Simulation summary

MACE-MPA-0 (machine-learned potential) gives LaSm (R3̄m) (remark: without LO-TO splitting) a top zone-centre optical mode of 68 cm-1.

PBEsol gives In₂GaAlO₆ (R3) (-3% biaxial strain in the (0001) plane) an avg. in-plane stress (+ = tension) of -13.87 GPa.

LDA gives ordered Ta₀.₅Nb₀.₅Bi (Imm2) a bulk modulus of 132 GPa.

When unstrained Na3Sb (P63/mmc) is measured, the volume is 29.48 Å³/atom (diffraction). PBEsol predicts that hexagonal Na₃Sb (-1.2% biaxial strain in the (11-20) plane) has an atomic volume of 28.2 A^3/atom.

PET-MAD-S 1.6+D3(BJ) (machine-learned potential) gives Y₅AlP₆ (P6̄m2) a bulk modulus of 69 GPa.

r²SCAN gives Sc₂YAlAs₄ (Pmmm) (at 5 GPa) an a-axis lattice constant of 3.818 Å, a lattice parameter b of 5.513 Å, a cell parameter along the c axis of 7.621 Å, a crystal density of 5.233 g/cc and a mean nearest-neighbour distance of 2.650 Å.

PW91 predicts that rocksalt TiB (Fm3̄m) has an electronic density of states near the Fermi level (within about 0.2 eV) of 0.609 states/eV per atom and an average v_F of 5.727 10⁵ m/s.

r²SCAN predicts that Sn₂SiC (Cm) has an electronic density of states near the Fermi level (within about 0.2 eV) of 0.296 states/eV per atom.

r²SCAN predicts that ZrWC (P3m1) (-1.5% biaxial strain in the (11-20) plane) has an atomic volume of 14.1 A^3/atom.

SCAN predicts that Ge₆SeTe₅ (Cm) (+2% biaxial strain in the (001) plane, other dimensions held) has an electron effective mass m* of 0.23 m_e.

PBE+D3(BJ) predicts that TiSn₂Se₆ (R3̄) has an a-axis lattice constant of 6.575 Å, a cell parameter along the c axis of 17.23 Å, a crystal density of 5.861 g/cc, a mean nearest-neighbour distance of 2.617 Å, a d_min(Sn–first shell) of 2.727 Å and a largest Sn–ligand distance in the first coordination shell of 2.727 Å.

rev-vdW-DF2 predicts that Pb₂SiC (Pmm2) (-3.6% uniaxial strain along [001], other dimensions held) (remark: doubtful) has an E_strained − E_unstrained of 5.410 meV atom⁻¹.

r²SCAN+rVV10 gives FeI₂ (P3̄m1) (-1% uniaxial strain along [11-20]) an average strain perpendicular to the loading direction of 0.234 %.

MACE-MPA-0 (machine-learned potential) predicts that Ge3SiO8 (Cmmm) has an atomic volume of 9.3 A^3/atom.

PBEsol predicts that TeSiO₄ (Cmmm) (on the lattice of TeGeO4) has a mean nearest-neighbour distance of 1.918 Å and an average distance from the Si site to its 6 nearest neighbors of 1.892 Å.

PBE+D3(BJ) predicts that ordered AlSe₀.₅S₀.₅ (P6̄m2) (+1.5% biaxial strain in the (0001) plane) has a minimum optical phonon frequency ω_min at the Γ point (imaginary modes negative) of 26.51 cm-1 and a mean clamped-ion dielectric constant of 6.321.

PBE gives CaPbTi₂O₆ (P4mm) (at 2.5 GPa) an atomic volume of 12.4 A^3/atom.

Measurements on BiFeO3 (perovskite) find a saturation moment per atom of 0.01 μB (in a saturating field, 5 K, weak ferromagnetism of canted antiferromagnet, epitaxial film, SQUID magnetometry). vdW-DF-C09 gives R-phase BiFeO₃ a net magnetization of 0.00 μB per atom.

When unstrained BaTiO3 (tetragonal, P4mm) is measured, a = 3.994, c = 4.038 Å (phase stable 263-397 K) and the density is 5.9988 g/cm³ (single crystal, 298 K). r²SCAN gives tetragonal BaTiO3 (P4mm) (+0.5% biaxial strain in the (100) plane) a cell parameter along the c axis of 4.134 Å, a crystal density of 5.927 g/cc, a mean nearest-neighbour distance of 2.084 Å, a d_min(O–first shell) of 1.816 Å, a largest O–ligand distance in the first coordination shell of 2.003 Å and an out-of-plane strain normal to (100) of -0.359 %.

PBE+D3(BJ) predicts that NbReS₄ (R3m) (at 1.5 GPa) has an atomic volume of 16.9 A^3/atom.

EAM (force field) predicts that NiAl₅ (C2/m) (+4.5% biaxial strain in the (001) plane) has an E_strained − E_unstrained of 26.39 meV atom⁻¹ and an avg. in-plane stress (+ = tension) of 5.952 GPa.

Experimentally, ZrO2 (P21/c) has a highest zone-centre phonon of 753 cm⁻¹ (monoclinic, powder, Raman spectroscopy). PBEsol gives baddeleyite (ZrO₂) (remark: doubtful; without LO-TO splitting) a top zone-centre optical mode of 736 cm-1.

GFN1-xTB (tight binding) predicts that InGa₂As₃ (Imm2) (-0.5% biaxial strain in the (010) plane) (remark: without LO-TO splitting) has a top zone-centre optical mode of 255 cm-1.

MACE-MPA-0 (machine-learned potential) gives Pd₃CoSe₂Te₂ (P3m1) (-1.2% biaxial strain in the (0001) plane) an atomic volume of 19.4 A^3/atom.

PBEsol gives Ta3VO10 (Pm) (at 6 GPa) a computed E_g^dir of 1.107 eV.

LDA predicts that RuCo₄Ni₂ (Cm) (-0.8% biaxial strain in the (010) plane) has a net magnetization of 0.87 μB per atom.

PBEsol gives SrCaTa₂O₆ (Imm2) (-1.2% biaxial strain in the (001) plane) an atomic volume of 12.5 A^3/atom.

PBEsol gives Cu2GaScSe4 (I-4) a computed E_g^dir of 1.101 eV.

r²SCAN gives WMo₂N₃ (P3̄m1) (+2% uniaxial strain along [0001]) an atomic volume of 10.1 A^3/atom.

Stillinger-Weber (force field) gives CdHgZnSe3 (C222) an atomic volume of 26.1 A^3/atom.

r²SCAN predicts that Sr2CuO3 (Immm) (-0.75% uniaxial strain along [010]) has an electronic density of states near the Fermi level (within about 0.2 eV) of 0.117 states/eV per atom, an E_strained − E_unstrained of 0.464 meV atom⁻¹ and a σ_uniaxial (tensile > 0) of -1.310 GPa.

LDA predicts that a 2D sheet of SnBiSbTe₄ (+1% uniaxial strain in its plane, at right angles to a shortest lattice vector) has a VBM depth below vacuum of 5.34 eV.